Simulation summary

Formula & Space group & Method & Remark & Calculated band gap [eV] & experimental value \\
\hline
Sm2Si2O7 & P21/c & hybrid DFT (HSE06) & 4f levels left out & 6.50 & - \\
RbAu3Se2 & P-3m1 & DD-r2SCANH with spin-orbit coupling & - & 2.10 & - \\
BaZn2O3 & Cmc2_1 & hybrid DFT (HSE06) & - & 3.58 & - \\
Cs2Cd3Te4 & Ibam & G0W0 with spin-orbit coupling & - & 2.76 & band gap = 2.45 eV (single crystal, direct, undoped) \\
WGa15Si8Te8 & C2 & hybrid DFT (HSE06) & - & 0.35 & - \\
Sr7ZnTa32O88 & P312 & DFT (r2SCAN) & - & 3.85 & - \\
TlCu7Ge8O8N8 & Cm & r2SCANh & - & 2.36 & - \\
Pu2Al3Si4 & Cmce & DFT (r2SCAN) & - & 0.00 & - \\
ScIn3O6 & Ia-3 & hybrid DFT (HSE06) & - & 3.50 & - \\
Ca2Bi2Se5 & P-3m1 & hybrid DFT (HSE06) & - & 1.62 & - \\
HgCd4Te5 & I-4 & DD-r2SCANH with spin-orbit coupling & - & 1.15 & HgCd4Te5 (alloy, F-43m): band gap = 1.05 eV (300 K, optical transmission) \\
ZrNbO4F & P222_1 & r2SCANh & - & 4.51 & - \\